DFT-r2SCAN predicts that CaLi2O4Ti (I-42m) has a volumetric mass density of 3.10 g/cm^3, an energy relative to competing phases of 25 meV atom⁻¹ and an energy of cohesion of 5.59 eV/atom.

DFT-r2SCAN gives Tc5Ti (P-62m) an enthalpy of formation of 0.0 eV/atom.

DFT-HSE06 gives barium aluminum silicate (C2/c) a high-frequency dielectric constant of 2.48, a lowest optical phonon frequency ω_opt(Γ) of 53 cm-1 and an ω_max(Γ) with LO–TO splitting of 1141 cm-1.

DFT-PBEsol gives CaCu (Cmcm) an electron-phonon resistivity at 300 K along the direction of highest conductivity of 5.72 μΩ·cm, a resistivity anisotropy ρ_max/ρ_min of 2.40, an electron-phonon resistivity at 77 K in the Ziman approximation of 1.57 μΩ·cm, a phonon-limited (1/ρ)(dρ/dT) at T = 300 K of 0.35 % per K, a Drude relaxation time at 300 K of 23.3 fs and a DFT-PBEsol intraband plasma frequency of 4.88 eV.

DFT-r2SCAN gives Au5Hg2MgPr2 (R-3m) an atomic volume of 22 Å³/atom.

In the lab, Al3Pt5 (Pbam) shows a formation enthalpy of -704 kJ/mol (quoted from the de Boer and Pretorius compilations). DFT-r2SCAN predicts that Al3Pt5 (Pbam) has an enthalpy of formation of -1.0 eV/atom.

DFT-HSE06 gives AsKNa2 (Fm-3m) a theoretical smallest valence-to-conduction band separation at the same k-point of 1.25 eV.

DFT-r2SCAN gives TlLuF6 (R-3) (remark: without LO-TO splitting) a maximum zone-center phonon frequency (no LO-TO splitting) of 568 cm-1.

As measured, MoO3 (Pnma) has a volume of 12.69 Å³/atom (diffraction). r²SCAN+D4 gives molybdic anhydride (P21) an atomic volume of 14 Å³/atom.

DFT-PBEsol predicts that CPbTb2 (P63/mmc) has an atomic volume of 23 Å³/atom.

r²SCAN, from the Fermi surface gives ReSb5Zr10 (I422) a directionally averaged Drude plasma energy of 2.14 eV.

r²SCAN+rVV10 gives AuITe2 (Pmma) an enthalpy of formation of -0.1 eV/atom.

DFT-PBEsol gives LiSn (I213) an electron-phonon resistivity at 300 K along the direction of highest conductivity of 20.28 μΩ·cm, a resistivity anisotropy ρ_max/ρ_min of 1.00, an electron-phonon resistivity at 77 K in the Ziman approximation of 4.13 μΩ·cm, a phonon-limited (1/ρ)(dρ/dT) at T = 300 K of 0.35 % per K, a Drude relaxation time at 300 K of 5.8 fs and a DFT-PBEsol intraband plasma frequency of 6.47 eV.

DFT-PBEsol gives Er4HgPb4Te11 (C2/m) (remark: 4f moments left out) a net spin moment of 0.0 μ_B/atom.

r²SCAN+rVV10 predicts that BiBrPo (P-3m1) has an atomic volume of 36 Å³/atom.

DFT-r2SCAN predicts that Li2SrNF (Cmcm) has a high-frequency dielectric constant of 4.27.

DFT-r2SCAN predicts that CsCl-type ruthenium monoaluminide has a hyperbolic window width ΔE of 0.00 eV, a chroma C* of 34, a CIELAB L* of 63, a red–green coordinate a* of 34, a b* component in CIE L*a*b* color space of -1 and a smallest eigenvalue of the plasma frequency tensor of 8.02 eV.

Boltzmann equation in PET-MAD, on a structure that the potential relaxed and DFT didn't gives BCsO4Zr (P-62m) (temperature: 300) a κC/(κP + κC) at 300 K (phonon BTE, ML potential) of 11 %, a four-phonon scattering fraction for heat-carrying phonons at 300 K (BTE, MLIP) of 7 % and a phonon mean free path at which the normalized cumulative κL reaches 0.5 (BTE with an MLFF, T = 300 K) of 8.7 nm.

r²SCAN+rVV10 gives C4O5Ti (P1) an enthalpy of formation of -1.3 eV/atom.

DFT-r2SCAN gives Lu2ReTc3 (P63/mmc) a volumetric mass density of 12.99 g/cm^3, an energy relative to competing phases of 9 meV atom⁻¹, an energy of cohesion of 6.12 eV/atom and a D(EF) of 0.97 per eV per atom.

r²SCAN+rVV10 gives Cl2InTl (P21/m) a theoretical bandgap energy of 1.9 eV.

DFT-r2SCAN gives AuCa2ISi (R3m) (wavelength: 633, thickness: 10) a chroma C* of 9, a solar-weighted absorptance of a planar surface of 67 %, a T_vis (daylight, 10 nm thick film) of 51 %, a hyperbolic window width ΔE of 0.00 eV and an absolute reflectance anisotropy between polarizations at 633 nm of 1 points.

DFT-PBE predicts that Th3In5 (Cmcm) has a signed spin polarisation of the current (majority +, minority −) of 0.0 %.

DFT-r2SCAN predicts that Ca3PbSn2 (Cmcm) has a net spin moment of 0.0 μ_B/atom.

r²SCAN+rVV10 predicts that Cd2IP2Sb (C2/c) has an εs of 15.

HSE06, on the structure from r²SCAN, of the electrons alone, at long wavelengths gives pyrite-type cadmium peroxide a birefringence Δn calculated with HSE06 of 0.000 and an index of refraction calculated with HSE06 of 1.871.

DFT-r2SCAN predicts that Ir3Be2Si (P-3m1) has an atomic volume of 11 Å³/atom.

Boltzmann equation in PET-MAD, on a structure that the potential relaxed and DFT didn't gives Ag3CsNa2Sb2 (R-3m) (temperature: 300) a κC/(κP + κC) at 300 K (phonon BTE, ML potential) of 18 %, a four-phonon scattering fraction for heat-carrying phonons at 300 K (BTE, MLIP) of 15 % and a phonon mean free path at which the normalized cumulative κL reaches 0.5 (BTE with an MLFF, T = 300 K) of 8.6 nm.

DFT-r2SCAN predicts that CIrLa (P213) has a net spin moment of 0.0 μ_B/atom.

r²SCAN with spin-orbit coupling predicts that NaAuS2 (C2/m) has a VBM spin splitting (r2SCAN) of 0.000 meV, a r2SCAN Rashba coefficient αR at the valence band maximum of 0.00 eV Å, a r2SCAN spin splitting at the conduction band minimum of 0.000 meV, a Rashba parameter at the conduction band minimum (r2SCAN) of 0.00 eV Å and a valley splitting at the valence band maximum (r2SCAN) of 0.000 meV.

DFT-HSE06 predicts that AcAsHLi (P-6m2) has a theoretical bandgap energy of 2.0 eV.

DFT-r2SCAN gives BaGe (Cmcm) a solar-weighted absorptance of a planar surface of 60 %, a plasmonic figure of merit −ε′/ε″ at 555 nm of 0.00, an optical reflectivity at a wavelength of 555 nm of 40 %, a T_vis (daylight, 10 nm thick film) of 33 %, an absolute reflectance anisotropy between polarizations at 555 nm of 18 points and an intermediate-to-maximum principal plasma frequency ratio of 0.69.